Computed values

We ran HSE06@PBE on a (001)-oriented cotunnite hafnium(IV) oxide surface (13.0 Å thick film) and found that its calculated band gap is 5.50 eV. When bulk HfO2 (P21/c) is measured, the band gap is 5.9 eV.
We ran DFT (LDA) on a (11-20)-oriented K4ZnP2 surface [R-3m] (11.3 Å thick film) and found that its EA is 2.44 eV.
We ran DFT-PBEsol on a neutral As vacancy (site 1 of 4) in ordered AlP0.2As0.8 [R3m] (supercell size: 40 atoms) (remark: doubtful: the moment doesn't fit the electron count, so bands are partly filled on this k-mesh) and found that its cell spin magnetic moment is 0.778 μB and its highest spin moment of any atom is 0.051 μB.
When WSeS (tungsten sulfide selenide) [C2/m] is calculated with DFT (LDA) (remark: doubtful: it includes the strain energy of another functional's geometry), the formation energy is -0.81 eV atom⁻¹.
We ran rev-vdW-DF2 on Sc substituting for Mo in WMoTe4 [P-3m1] (16.7% Sc) and found that its unit-cell parameter a is 3.563 angstrom, its lattice constant c is 28.07 angstrom, its mean distance between the dopant and its 6 nearest neighbours is 2.840 angstrom and its ΔV_atom/V_atom is 1.198 %.
When a (010)-oriented NiAuSn8 surface [C222] (17.5 Å thick film) is calculated with SevenNet-0 (machine-learned potential), the γ_surf is 0.15 J/m^2.
We ran PBE+D3(BJ) on GaAl2InO6 [Pm] (remark: doubtful: it includes the strain energy of another functional's geometry) and found that its formation energy is -2.31 eV atom⁻¹.
When the (10-10) face of ZrN (zirconium(III) nitride) [P63/mmc] (5.5 Å thick film) is calculated with DFT (LDA), the near-Fermi-level density of states (DOS, window half-width ≈ 0.2 eV) is 0.221 states/eV per atom.
When a (110)-oriented Fe2PtNi3 surface [P4/mmm] (7.3 Å thick film) is calculated with MACE-MPA-0 (machine-learned potential), the γ_surf is 2.25 J/m^2.
We ran PET-MAD-S 1.6 (machine-learned potential) on a neutral Ge vacancy (site 7 of 7) in ordered Ge0.875Sn0.125 [P3m1] (germanium-rich, 32 atoms/cell) and found that its ΔEf is 2.54 eV.
When SnSe2 [Fd-3m] is calculated with DFT-r2SCAN, the polycrystalline P-wave velocity is 3.497 km s⁻¹, the aggregate shear-wave velocity VS is 2.053 km s⁻¹ and the ΘD (elastic) is 225.1 K. In the lab, SnSe2 (1T, CdI2-type, P-3m1) shows a Debye temperature of 180 K (powder, calorimetric, low-temperature heat capacity).
We ran PBE0@PBE on BiSi2NbO8 [I-4m2] and found that its calculated minimum vertical band gap is 3.252 eV.
When a (110)-oriented TiRhCoAl surface [P4mm] (4.2 Å thick film) is calculated with DFT-PBEsol, the mean nearest-neighbor separation is 2.422 angstrom, the distance between the top and bottom atomic planes of the slab is 2.381 angstrom and the shortest interatomic distance d_min is 2.345 angstrom.
When a free-standing 2D crystal of Sn2GeSe6 [C2/m] (3L) is calculated with PBE+D3(BJ), the EA is 5.48 eV.
We ran DFT (LDA) on the (010) surface of VW3 [Cmmm] (11.1 Å film) (remark: doubtful: it includes the strain energy of another functional's geometry) and found that its γ_surf is 3.58 J/m^2.
When Ru2Pt [C2/m] is calculated with DFT-r2SCAN, the near-Fermi-level density of states (DOS, window half-width ≈ 0.2 eV) is 0.895 states/eV per atom.
We ran DFT-PBEsol on a (10-10)-oriented LaNiZn surface [P-62m] (6.2 Å thick film) and found that its γ_surf is 1.30 J/m^2.
We ran r2SCAN+D3(BJ)-ATM on the (11-20) surface of MgZn3S2Se2 [P3m1] (8.0 Å film) (remark: doubtful: it includes the strain energy of another functional's geometry) and found that its γ_surf is 0.51 J/m^2.
We ran SCAN on a free-standing 2D crystal of ScSbSe2Te [R3m] (1L) (remark: doubtful) and found that its EA is 4.90 eV.
When PdPt3Ge2Si2 [Pm] is calculated with DFT-r2SCAN (remark: doubtful: it includes the strain energy of another functional's geometry), the formation energy is -0.55 eV atom⁻¹.
When TaSiC2 [P3m1] is calculated with SevenNet-0 (machine-learned potential), the polycrystalline shear modulus in the Voigt-Reuss-Hill approximation is 71.22 GPa, the modulus of elasticity (Hill average) is 191.6 GPa, the C11 is 317.3 GPa, the C12 is 153.3 GPa, the C13 is 141.9 GPa and the C33 is 347.4 GPa.
We ran DFT-PBE on a (010)-oriented HfGeN2O surface [Cc] (12.5 Å thick film) and found that its γ_surf is 1.35 J/m^2.
When HfVSe4 [P2/m] is calculated with PBE+D3(BJ), the unit-cell parameter a is 5.932 angstrom, the unit cell dimension b is 3.532 angstrom, the lattice constant c is 6.139 angstrom, the crystallographic density Dx is 7.040 g/cm3, the mean nearest-neighbor separation is 2.549 angstrom and the conventional-cell β is 90.11 deg.
When the (100) surface of Si5CGe4 [Imm2] (5.6 Å film) is calculated with DFT-PBEsol, the mean nearest-neighbor separation is 2.183 angstrom, the distance between the top and bottom atomic planes of the slab is 4.675 angstrom and the shortest interatomic distance d_min is 1.792 angstrom.
When the (100) surface of Ga2AlNP2 [Imm2] (3.6 Å film) is calculated with revPBE, the EA is 3.94 eV.
When a neutral Cd vacancy in alpha-cadmium diphosphide (supercell size: 24 atoms) is calculated with DFT-r2SCAN (remark: doubtful), the calculated largest energy gap near the Fermi level is 1.126 eV. Experimentally, undoped CdP2 (phase not stated) has a band gap of 1.93 eV (approximate).
We ran DFT-PBEsol on Sc2Ni2In [P4/mbm] and found that its unit-cell parameter a is 7.087 angstrom, its lattice constant c is 3.286 angstrom, its crystallographic density Dx is 6.482 g/cm3, its mean nearest-neighbor separation is 2.605 angstrom and its shortest interatomic distance d_min is 2.471 angstrom. Experimentally, it has a = 7.168, c = 3.332 Å (X-ray powder diffraction).
When Sb2SeTe2 [R-3m] is calculated with DFT-HSE06, the calculated minimum vertical band gap is 0.429 eV. Experimentally, Sb2SeTe2 (alloy, R-3m) has a band gap of 0.42 eV (98 K, FTIR).
When a (11-20)-oriented alpha-titanium surface (5.8 Å thick film) is calculated with DFT-PBEsol, the mean nearest-neighbor separation is 2.703 angstrom, the distance between the top and bottom atomic planes of the slab is 4.113 angstrom and the shortest interatomic distance d_min is 2.703 angstrom.
We ran AM05 on Ti2Pt6Si7Ge [P1] (distant dopant pair) and found that its near-Fermi-level density of states (DOS, window half-width ≈ 0.4 eV) is 0.501 states/eV per atom.
When a neutral Ga vacancy in delafossite copper(I) gallium oxide (28 atoms per supercell, pure elements as reference) is calculated with DFT-PBEsol, the ΔEf is 6.21 eV.
When Hf2CoCuGe2 [R3m] is calculated with DFT-PBEsol, the volume is 16.5 Å³/atom.